Within DFT-PBEsol, SnS2 (Fd-3m, #227) (+0.8% uniaxial strain parallel to [111]) is found to have a hole effective mass mh* harmonically averaged over directions of 0.814 m_e, a strain energy per atom of 0.339 meV/atom and a σ (uniaxial, tension positive) of 0.644 GPa.
LuGa2AlO6 (R3) was studied in DFT-r2SCAN, where its conduction-band effective mass equals 0.34 m_e.
Within GFN1-xTB (tight binding), VN (P6_3/mmc, #194) ((0001) in-plane biaxial strain of +1%) is found to have a mean atomic volume of 8 Å³/atom. As measured, unstrained VN (Fm-3m) has a volume of 8.79 Å³/atom (diffraction).
Ru2CoNiAl4 (Cmmm, #65) ((001) in-plane biaxial strain of -3%) was studied in SCAN, where its density of states within about 0.2 eV of the Fermi energy equals 0.455 states/eV per atom.
Within DFT-PBE, GaAlO3 (Pm-3m) is found to have a Poisson's ratio νH in the Hill approximation of 0.332, a vL (polycrystal) of 7.152 km s⁻¹, a polycrystalline transverse sound velocity of 3.591 km s⁻¹ and a θD from elastic constants of 557.7 K.
Within DFT-PBEsol, ordered Hf0.5Zr0.5O2 (Cmmm, #65) ((001) in-plane biaxial strain of -1%) (remark: without LO-TO splitting) is found to have an ω_max(Γ) of 802 cm⁻¹.
ordered Hg0.5Zn0.5S (R3m, #160) (keeping the HgZnSe2 lattice) was studied in DFT-r2SCAN, where its computed lowest direct band-gap energy E_dir equals 0.584 eV.
Within DFT-PBE, PbSnBi2 (R3m) is found to have an a-axis lattice constant of 4.679 Å, a c lattice constant of 28.62 Å, a volumetric mass density of 6.829 g/cm³ and an average distance from each atom to its closest neighbor of 2.991 Å.
orthorhombic Co2P was studied in DFT (LDA), where its computed energy gap equals 0.0 eV.
Ga2NAs (P3m1, #156) was studied in revPBE, where its density of states within about 0.2 eV of the Fermi energy equals 0.146 states/eV per atom.
Within DFT-PBEsol, ordered Cd0.5Zn0.5Te (R3m, #160) is found to have a ΔEf of -0.4 eV per atom.
ZnSnSeTe (R3m) was studied in DFT-PBEsol, where its mean atomic volume equals 24 Å³/atom.
Within PBE+U, Li3AgCr2F12 (P-3, #147) is found to have a magnetic moment of 0.2 Bohr magnetons per atom.
Within DFT-PBEsol, MgSnO3 (I4/mcm, #140) is found to have a ΔEf of -1.8 eV per atom.
ordered Ga0.5Al0.5P (P3m1, #156) (+1.6% [0001] uniaxial strain, lateral dimensions fixed) was studied in DFT-PBE, where its conduction-band effective mass equals 0.29 m_e.
Ba3ZrNb2O9 (P4/mmm, #123) was studied in DFT-r2SCAN, where its density of states within about 0.4 eV of the Fermi energy equals 0.182 states/eV per atom.
Within SevenNet-l3i5 (machine-learned potential), CuSbF4 (Cmmm, #65) is found to have a mean atomic volume of 16 Å³/atom.
Within RPBE, InAl2N3 (P3m1, #156) is found to have a computed energy gap of 1.2 eV.
Within DFT-PBEsol, MgCd2CoO4 (Cm, #8) (-4.5% [001] uniaxial strain, lateral dimensions fixed) is found to have a density of states within about 0.4 eV of the Fermi energy of 0.321 states/eV per atom, a maximum atom-resolved spin moment of 2.163 Bohr magnetons and a σ (uniaxial, tension positive) of -6.949 GPa.
SrPbRhO4 (I4mm) was studied in DFT-PBEsol, where its density of states within about 0.2 eV of the Fermi energy equals 0.565 states/eV per atom.
rock-salt SrTe ((001) in-plane biaxial strain of -0.8%) was studied in DFT-PBEsol (remark: without LO-TO splitting), where its ω_max(Γ) equals 129 cm⁻¹.
Within DFT-PBE, GePN3 (Amm2) is found to have a volumetric mass density of 3.995 g/cm³, an average distance from each atom to its closest neighbor of 1.696 Å, an a-axis lattice constant of 2.850 Å, a unit cell dimension b of 5.258 Å, a c lattice constant of 8.078 Å and a ⟨dNN⟩ (Ge site, 5-fold coordination) of 1.927 Å.
Within DFT-PBE, Si2GeN4 (P2_1/m, #11) (-1% uniaxial strain parallel to [100]) is found to have a computed energy gap of 3.9 eV.
Within DFT-PBE, Sc3BPb (Pm-3m) is found to have a density of states within about 0.2 eV of the Fermi energy of 0.275 states/eV per atom, a Hill-averaged shear modulus GH of 66.05 GPa, a Young's modulus (Voigt–Reuss–Hill average) of 155.1 GPa, an elastic stiffness c11 of 184.2 GPa, an elastic stiffness c12 of 26.75 GPa and an elastic stiffness c44 of 58.74 GPa.